{"compound": "HgRb2GeTe4", "space_group": "C2/c", "system": "temperature: 300", "method": "Boltzmann equation in PET-MAD, on a structure that the potential relaxed and DFT didn't", "mean width of the phonons, as a share of their frequency, at 300 K by the Boltzmann equation in a learned potential [%]": 10.70}
{"compound": "Ir3HfB4", "space_group": "P63/m", "method": "r2SCAN meta-GGA", "formation energy [eV/atom]": -0.56}
{"compound": "In2Mg", "space_group": "P4/nmm", "method": "r2SCAN+rVV10", "magnetic moment [μB/atom]": 0.00}
{"compound": "Ga8Te7Se5 (010) surface", "space_group": "Pm", "method": "r2SCAN+rVV10", "remark": "perhaps lowered by a distortion", "surface energy [J/m2]": 0.54}
{"compound": "Al (aluminum)", "space_group": "P63/mmc", "method": "r2SCAN meta-GGA", "ratio of the second-greatest to the greatest of the three principal plasma energies": 0.92, "share of sunlight that a flat surface absorbs [%]": 9, "transmittance of daylight through a film 10 nm thick [%]": 8, "plasmonic quality −ε1/ε2 at 633 nm": 2.51, "reflectance at 633 nm [%]": 91, "contrast of the reflectance between polarisations at 633 nm [points]": 1}
{"compound": "ReV2H (103) surface", "space_group": "I-4m2", "method": "r2SCAN meta-GGA", "surface energy [J/m2]": 2.62}
{"compound": "Ag3PTe4", "space_group": "Pmn21", "method": "an independent-particle absorption spectrum (r2SCAN+rVV10, shifted to HSE06's gap)", "computed height of the onset of absorption above the band gap [eV]": 0.05, "birefringence at 589 nm": 0.501, "refractive index at 589 nm": 3.29}
{"compound": "AlWB2O6", "space_group": "R-3", "method": "r2SCAN+U", "bulk modulus [GPa]": 213}
{"compound": "NbMn2Co4Al", "space_group": "P4/mmm", "method": "DFT (PBEsol)", "phonon-limited resistivity at 300 K along the best direction [μΩ cm]": 20.75}
{"compound": "Os3CaB2", "space_group": "P6/mmm", "method": "Meep, on r2SCAN", "contrast of the mask's dense lines [%]": 96.0, "mask's difference in best focus between two pitches [nm]": 5.7}
{"compound": "VSi2 (vanadium disilicide)", "space_group": "Ccce", "method": "r2SCAN meta-GGA", "resistivity at 300 K of a square wire 8 nm wide in r2SCAN [μΩ cm]": 49.6}
{"compound": "CrAl3S6", "space_group": "R3", "method": "Boltzmann equation in r2SCAN", "remark": "without scattering by spins", "ratio of the best direction's lattice thermal conductivity to the worst's at 300 K by the Boltzmann equation in r2SCAN": 1.46, "lattice thermal conductivity in its worst direction at 300 K by the Boltzmann equation in r2SCAN [W/(m K)]": 5.32, "mean lattice thermal conductivity at 300 K by the Boltzmann equation in r2SCAN [W/(m K)]": 6.97, "mean lattice thermal conductivity in r2SCAN at 300 K in grains of 20 nm [W/(m K)]": 3}
{"compound": "InLaSb2", "space_group": "P21/m", "method": "r2SCAN+rVV10", "density [g/cm³]": 7.04, "energy above competing phases [meV/atom]": 24, "cohesive energy [eV/atom]": 3.95, "states at Fermi level [per eV per atom]": 0.21}
{"compound": "Ga2LiCsS2Cl4", "space_group": "P1", "system": "temperature: 300", "method": "HSE06 hybrid DFT", "lattice thermal conductivity in its best direction at 300 K by the Boltzmann equation in HSE06 [W/(m K)]": 0.58, "mean lattice thermal conductivity with one isotope of each element at 300 K by the Boltzmann equation in HSE06 [W/(m K)]": 0.45, "share of the heat-carrying phonons' scattering that is by four-phonon collisions at 300 K by the Boltzmann equation in HSE06 [%]": 25.2, "free path beyond which half of the heat is carried at 300 K by the Boltzmann equation in HSE06 [nm]": 5.2, "lattice thermal conductivity along a at 300 K by the Boltzmann equation in HSE06 [W/(m K)]": 0.37, "lattice thermal conductivity along b at 300 K by the Boltzmann equation in HSE06 [W/(m K)]": 0.38}
{"compound": "NbCuRb2Te4", "space_group": "Fddd", "system": "temperature: 300", "method": "r2SCAN+rVV10", "lattice thermal conductivity in its best direction at 300 K by the Boltzmann equation in r2SCAN [W/(m K)]": 0.87, "mean lattice thermal conductivity with one isotope of each element at 300 K by the Boltzmann equation in r2SCAN [W/(m K)]": 0.53, "share of the heat-carrying phonons' scattering that is by four-phonon collisions at 300 K by the Boltzmann equation in r2SCAN [%]": 14.6, "free path beyond which half of the heat is carried at 300 K by the Boltzmann equation in r2SCAN [nm]": 11.9, "lattice thermal conductivity along a at 300 K by the Boltzmann equation in r2SCAN [W/(m K)]": 0.87, "lattice thermal conductivity along b at 300 K by the Boltzmann equation in r2SCAN [W/(m K)]": 0.45}
{"compound": "MoV2O6", "space_group": "P42/mnm", "method": "HSE06 hybrid DFT", "computed least direct gap [eV]": 0.19}
{"compound": "Be2ZnHgTe4", "space_group": "Pc", "method": "HSE06 with spin-orbit coupling where it matters, over all directions", "electron effective mass [m_e]": 0.43}
{"compound": "Zr8S13Cl", "space_group": "R3", "method": "r2SCAN meta-GGA", "formation energy [eV/atom]": -1.85}
{"compound": "ZnBa2F6", "space_group": "I4/mmm", "method": "r2SCAN meta-GGA", "formation energy [eV/atom]": -3.66}
{"compound": "Ir2ScLu", "space_group": "Fm-3m", "method": "phonons alone in r2SCAN, at 300 K", "mean free path of electrons at 300 K in r2SCAN [nm]": 72.6}
{"compound": "GeO2 (germania)", "space_group": "Pn-3m", "method": "B3LYP", "remark": "without LO-TO splitting", "highest zone-center phonon [cm-1]": 1005, "experiment": "GeO2 (rutile-type, P42/mnm): highest zone-centre phonon 873 cm⁻¹ (300 K, micro-Raman spectroscopy)"}
{"compound": "SnGeSi4", "space_group": "P-3m1", "system": "temperature: 300", "method": "Boltzmann equation in the hybrid HSE06", "mean lattice thermal conductivity at 300 K by the Boltzmann equation in HSE06 [W/(m K)]": 38.25, "lattice thermal conductivity in HSE06 at 300 K in the worst direction [W/(m K)]": 15.71, "ratio of the lattice thermal conductivity in HSE06 at 300 K in the best direction to that in the worst": 3.2, "mean width of the phonons, as a share of their frequency, in HSE06 at 300 K [%]": 0.3, "share of the lattice thermal conductivity that is tunnelling between modes at 300 K by the Boltzmann equation in HSE06 [%]": 0.62}
{"compound": "BiFeO3 (bismuth ferrite)", "space_group": "Cc", "method": "r2SCAN+U", "formation energy [eV/atom]": -1.53}
{"compound": "Mg9Si5", "space_group": "P63/m", "system": "(20-23) surface", "method": "r2SCAN meta-GGA", "work function [eV]": 4.02}
{"compound": "NiV2O6", "space_group": "P-1", "method": "HSE06 hybrid DFT", "free path beyond which half of the heat is carried at 300 K by the Boltzmann equation in HSE06 [nm]": 24.4, "share of the heat-carrying phonons' scattering that is by four-phonon collisions at 300 K by the Boltzmann equation in HSE06 [%]": 7.9}
{"compound": "HgLuCsTe3", "space_group": "Cmcm", "method": "HSEsol, of the electrons alone, at long wavelengths", "birefringence": 0.528, "refractive index": 2.564}
{"compound": "Ta2CuHS4", "space_group": "Pmma", "method": "HSE06+D3", "computed least direct gap [eV]": 1.75, "density [g/cm³]": 7.95}
{"compound": "MgLi3GeP3 (100) surface", "space_group": "C2221", "method": "r2SCAN meta-GGA", "ionization potential [eV]": 5.58}
{"compound": "Au2Na2K", "space_group": "P42/mnm", "method": "r2SCAN meta-GGA", "resistivity at 300 K [μΩ cm]": 20.3}
{"compound": "CaAl2Ge2", "space_group": "P-3m1", "method": "r2SCAN meta-GGA", "formation energy [eV/atom]": -0.48}
{"compound": "InMo2ReO8", "space_group": "Cm", "system": "temperature: 300", "method": "Boltzmann equation in PET-MAD, on a structure that the potential relaxed and DFT didn't", "mean lattice thermal conductivity at 300 K by the Boltzmann equation in a learned potential [W/(m K)]": 12.92, "lattice thermal conductivity in its best direction at 300 K by the Boltzmann equation in a learned potential [W/(m K)]": 16.03, "lattice thermal conductivity in its worst direction at 300 K by the Boltzmann equation in a learned potential [W/(m K)]": 7.53, "ratio of the best direction's lattice thermal conductivity to the worst's at 300 K by the Boltzmann equation in a learned potential": 2.13, "mean lattice thermal conductivity with one isotope of each element at 300 K by the Boltzmann equation in a learned potential [W/(m K)]": 13.11, "mean width of the phonons, as a share of their frequency, at 300 K by the Boltzmann equation in a learned potential [%]": 0.79}
{"compound": "SnGa2MgN4 (110) surface", "space_group": "I-42m", "method": "r2SCAN meta-GGA", "surface energy [J/m2]": 1.87}